Hf2Ni3Si4 in P-3m1 / SCAN / volume: 14.9 Å³/atom
TiW2NbCo8 in P3m1 / PBEsol / volume: 11.8 Å³/atom
lead hafnate in I4/m / SevenNet-l3i5 (machine-learned potential) / volume: 17.8 Å³/atom; vs experiment: PbHfO3 (Pbam): volume 14.12 Å³/atom (diffraction)
AgF3Li2 in P-3m1, pressurized to 6 GPa / r2SCAN / volume: 9.3 Å³/atom
Co3GeTi2 in P6_3/mmc / PBEsol / volume: 12.3 Å³/atom
xenon dichloride in I4/mmm / HSE06+D3 / volume: 51.0 Å³/atom
Cu3Au-type Cu3Pt, +1% (110) biaxial strain / PBEsol / volume: 12.5 Å³/atom
C2SiTi in R3m / PBEsol / volume: 11.6 Å³/atom
Cu2FeSiSe4 in Pmn21 / MACE-MPA-0 (machine-learned potential) (remark: not the ground state) / volume: 21.6 Å³/atom
Fe2Pt5Ni3 in C2/m / MACE-MPA-0 (machine-learned potential) / volume: 13.7 Å³/atom
WC-type molybdenum monocarbide, +1% [1-100] uniaxial strain / r2SCAN / volume: 10.4 Å³/atom
As2NiSrW in I-4m2 / LDA / volume: 19.0 Å³/atom
Br6CsSbSn in P312 / HSE06 / volume: 44.3 Å³/atom
GaNbZr in I4/mmm / PET-OMAD-S (machine-learned potential) / volume: 18.5 Å³/atom
Pd5Pt3W4 in C2 / PET-OMat-S (machine-learned potential) / volume: 15.3 Å³/atom
Hf3PtS7Se in P3m1 / r2SCAN+D3(BJ) / volume: 21.6 Å³/atom
HfV8Mo2W in P3m1, at 10 GPa / PBEsol / volume: 13.7 Å³/atom
Rh2TaV5 in P-4m2 / r2SCAN / volume: 14.1 Å³/atom
HgMg2S2Te in P3m1, -0.5% uniaxial strain along [0001] / LDA / volume: 26.1 Å³/atom
KTlI2 in R-3m, at 2 GPa / PET-OMat-S (machine-learned potential) / volume: 40.6 Å³/atom
Au6MnTa in C2/m / PET-OMat-S (machine-learned potential) / volume: 17.5 Å³/atom
CaCl5Ti in C2/c / r2SCAN / volume: 26.9 Å³/atom
Al2B2P3Sb in R3m / r2SCAN / volume: 17.8 Å³/atom
PdPt2Ta in Pmmn, +1.6% (001) biaxial strain / r2SCAN / volume: 15.8 Å³/atom
HgS2Sn in P3m1, pressurized to 2 GPa / PBEsol / volume: 27.6 Å³/atom
TiCo6Al6 in Immm, +1% biaxial strain in the (001) plane / PBEsol / volume: 12.6 Å³/atom
GeHf6C6Sn in R3m / SevenNet-0 (machine-learned potential) / volume: 17.3 Å³/atom
La2SbSe in R-3m / r2SCAN / volume: 31.8 Å³/atom
Sr2HgPAs in Cmc21 / mBEEF / volume: 28.2 Å³/atom
Ir3Pt3Rh2 in C222 / r2SCAN+SOC / volume: 14.5 Å³/atom
As2BGa2N in P3m1 / vdW-DF2 / volume: 17.6 Å³/atom
CuO2Tl in P-4m2 / MACE-MPA-0 (machine-learned potential) / volume: 14.7 Å³/atom